Simulation summary

We ran r2SCAN meta-GGA on Sr₃Zr₂O₇ (#139) and found that its formation energy from the elements is -3.46 eV/atom.

When Fe₂TaSi (#225) is calculated with DFT (PBE), the formation energy from the elements is -0.42 eV/atom.

We ran DFT (PBE) on Ta₄Pt₅Sn₅ (#82) and found that its formation energy from the elements is -0.48 eV/atom.

When CrFeAs (#216) is calculated with r2SCAN meta-GGA, the formation energy from the elements is -0.04 eV/atom.

We ran r2SCAN meta-GGA on PrMn₂Sb₃O₁₂ (#143) and found that its formation energy from the elements is -2.01 eV/atom.

We ran r2SCAN+rVV10 on Cs₄SnSeCl₄ (#12) and found that its formation energy from the elements is -1.88 eV/atom.

When Sc₃AsS₃ (#7) is calculated with r2SCAN meta-GGA, the formation energy from the elements is -1.99 eV/atom.

We ran r2SCAN meta-GGA on ordered Sr₂Hg₀.₅Cd₀.₅Pb (#166) and found that its formation energy from the elements is -0.66 eV/atom.

We ran r2SCAN+rVV10 on Li₂PdO₂ (#71) and found that its formation energy from the elements is -1.51 eV/atom.

We ran r2SCAN meta-GGA on Ca₂PN₃ (#64) and found that its formation energy from the elements is -1.33 eV/atom.

When MnFe2B3 (C2) is calculated with r2SCAN meta-GGA, the formation energy from the elements is -0.35 eV/atom.

We ran r2SCAN meta-GGA on CsFe2(PO4)2 (Pmc21) and found that its formation energy from the elements is -2.15 eV/atom.

When HfNi₅ (#191) is calculated with r2SCAN meta-GGA, the formation energy from the elements is -0.27 eV/atom.

We ran r2SCAN+U on K3Mn2Cl7 (I4/mmm) and found that its formation energy from the elements is -1.95 eV/atom.

We ran r2SCAN meta-GGA on TiRh₄Al₃ (#139) and found that its formation energy from the elements is -1.11 eV/atom.

When PmMgAg₂ (#166) is calculated with r2SCAN meta-GGA, the formation energy from the elements is -0.29 eV/atom.

We ran HSE06 hybrid DFT on Pb₃Zn₃WSi₂O₁₂F₂ (#150) and found that its formation energy from the elements is -2.03 eV/atom.

We ran r2SCAN meta-GGA on LaCuAs (P63/mmc) and found that its formation energy from the elements is -1.06 eV/atom.

When LiSi (#88) is calculated with DFT (PBEsol), the formation energy from the elements is -0.22 eV/atom. Experimentally, it has a formation enthalpy of -36.61 kJ/mol, or -0.1897 eV/atom (powder, 298 K).

We ran r2SCAN meta-GGA on Na₆AgCl₈ (#139) and found that its formation energy from the elements is -1.78 eV/atom.

When chalcopyrite CuAlS₂ is calculated with DFT (PBE), the formation energy from the elements is -0.82 eV/atom.

We ran r2SCAN meta-GGA on BaPt(CN)₄ (#71) and found that its formation energy from the elements is -0.24 eV/atom.

We ran r2SCAN+rVV10 on K₂Te₇ (#167) and found that its formation energy from the elements is -0.43 eV/atom.

When Tb₂Mo₄Al₃B₆ (#166) is calculated with DFT (PBE), the formation energy from the elements is -0.58 eV/atom.